{"formula": "ErRh3C", "sg": "Pm-3m", "xc": "PBEsol", "volume per atom [Å^3/atom]": 14}
{"formula": "gamma-P3N5", "case": "-3.6% [001] uniaxial strain, lateral dimensions fixed", "experiment": "P3N5 (amorphous): optical gap 5.1 eV (film, approximate value)", "xc": "HSE06@PBE", "computed band gap [eV]": 4.2}
{"formula": "Pt2Si", "sg": "I4/mmm, No. 139", "case": "+0.5% (001) biaxial strain", "experiment": "unstrained Pt2Si (I4/mmm): volume 15.49 Å³/atom (diffraction)", "xc": "PET-OMAD-S (machine-learned potential)", "volume per atom [Å^3/atom]": 15}
{"formula": "YIn4N5", "sg": "I4/m", "xc": "PBE", "remark": "without LO-TO splitting", "highest optical phonon frequency at Γ [cm-1]": 515}